How well do first-principles methods describe CaCO3 (P1)?

Volume. Calculations give 11.85 Å³/atom with DFT (r2SCAN). In the lab it is 12.36 Å³/atom (diffraction) and 12.37 Å³/atom (diffraction).